Computed values

| Crystal | Symmetry | Case | Functional | Remark | Result | expt. |
|---|---|---|---|---|---|---|
| hexagonal Sc2TiGeN2 | P63/mmc, No. 194 | - | r2SCAN | - | compression modulus 163 GPa | - |
| GdScO3 | Pnma | temperature: 300, grain: 20 | Boltzmann equation in PBEsol | without scattering by spins | average phonon thermal conductivity at 300 K from Boltzmann transport with the PBEsol functional 3.33 W m-1 K-1; lattice thermal conductivity along the least conductive direction at 300 K (BTE, PBEsol) 3.19 W m-1 K-1; lattice thermal conductivity anisotropy κ_max/κ_min at 300 K (PBEsol, BTE) 1.09; orientation-averaged lattice thermal conductivity κ_lat including grain-boundary scattering (d = 20 nm, T = 300 K, PBEsol-BTE) 1.72 W m-1 K-1 | thermal conductivity 3.5 W/(m K) (350 K, 3-omega) |
| Sc6GeS5 | C2/m | - | r2SCAN | - | calculated VBM–CBM gap 0.00 eV | - |
| scheelite hafnium germanate | - | - | PBEsol | - | compression modulus 231 GPa | bulk modulus 242 GPa |
| cubic copper titanium selenide (Cu3TiSe4) | P-43m, No. 215 | - | r2SCAN | - | ρ_ph(300 K) along the best-conducting direction (r2SCAN) 147.50 μΩ cm; ratio of the largest to the smallest principal resistivity calculated with r2SCAN 1.00; electrical resistivity due to phonon scattering at 77 K, calculated with Ziman's formula and the r2SCAN functional 25.62 μΩ cm; temperature coefficient of the phonon-limited resistivity at 300 K in r2SCAN 0.360 % per K; τ_Drude (300 K, r2SCAN) 6.9 fs; r2SCAN plasma frequency 2.19 eV | - |
| monoclinic Y2Ge2O7 (yttrium pyrogermanate) | P21/c, No. 14 | (010) surface plane | r2SCAN | - | surface energy per unit area 1.06 J/m2 | - |
| monoclinic bismuth scandium oxide (BiScO4) | P2/c, No. 13 | (101) surface plane | r2SCAN | - | IP 6.00 eV | - |
| monoclinic Ca3PdAu intermetallic | P21/c, No. 14 | - | r2SCAN | - | heat of formation -0.66 eV atom⁻¹ | - |
| monoclinic GeSeS | P21/c, No. 14 | - | r2SCAN | - | heat of formation -0.35 eV atom⁻¹ | - |
| Ba3MgIr2O9 | P63/mmc | - | r2SCAN | - | rigidity modulus 59 GPa; Young's modulus 152 GPa | - |
| orthorhombic TaSbO4 | Pnna, No. 52 | (010) surface plane | r2SCAN | may be polar | surface energy per unit area 1.38 J/m2 | - |
| tetragonal calcium beryllium nitride (CaBe2N2) | I4/mcm, No. 140 | (001) surface plane | r2SCAN | - | surface energy per unit area 1.09 J/m2 | - |
| orthorhombic LuMg2Ir intermetallic | Cmcm, No. 63 | (001) surface plane | r2SCAN | - | E_vac − E_F 3.25 eV | - |
| NaInS2 | I-42d | (211) surface | r²SCAN+rVV10 | - | surface energy per unit area 0.64 J/m2 | - |
| weberite-type La3TaO7 | - | (101) surface plane | r2SCAN | - | surface energy per unit area 0.88 J/m2 | - |
| K2PbIn2O6 | C2/m | - | Boltzmann equation in r²SCAN | - | off-diagonal share of the lattice thermal conductivity at 300 K from r2SCAN Boltzmann transport 6.34 %; highest-to-lowest directional ratio of lattice thermal conductivity κ_l at 300 K obtained by solving the BTE with r2SCAN force constants 2.84; r2SCAN BTE phonon thermal conductivity κ_ph in the direction of poorest heat conduction at 300 K 2.14 W m-1 K-1; r2SCAN BTE mode-averaged phonon linewidth normalized by frequency at 300 K 2.29 %; κ_l,avg at T = 300 K (r²SCAN) 4.67 W m-1 K-1 | - |
| rhombohedral neodymium aluminum borate | - | - | HSE06 | - | maximum directional lattice thermal conductivity κ_lat at T = 300 K (BTE with HSE06 force constants) 9.53 W m-1 K-1; HSE06 gain in phonon thermal conductivity at 300 K on removing isotope scattering 1.64 % | - |
| hexagonal ErFe2Al intermetallic | P63/mmc, No. 194 | - | r2SCAN | - | compression modulus 96 GPa | - |
| orthorhombic tin tungstate | - | - | the Bethe-Salpeter equation (on r²SCAN's bands) | - | E_b^BSE (lowest singlet exciton) 0.321 eV; singlet–triplet energy gap ΔE_ST 26.5 meV; offset above S_1 of the lowest singlet exciton that is not optically dark 45 meV | - |
| rhombohedral gadolinium iridium boride (Gd3Ir7B2) | R-3m, No. 166 | - | r2SCAN | - | heat of formation -0.77 eV atom⁻¹ | - |
| Zr2Zn | I4/mcm | spin-orbit: if heavy | r2SCAN | - | electrical resistivity of a square nanowire 8 nm wide at 300 K (r2SCAN, with any SOC correction) 77.0 μΩ cm | - |
| orthorhombic LiY6Ni2 intermetallic | Immm, No. 71 | (100) surface plane | r2SCAN | - | E_vac − E_F 3.05 eV | - |
| orthorhombic MnFe6Sn intermetallic | Cmmm, No. 65 | (111) surface plane | r2SCAN | - | surface energy per unit area 1.86 J/m2 | - |
| Hf3Cu4Ga4 | Immm | - | r2SCAN | - | cell volume per atom 15.4 Å³ per atom | - |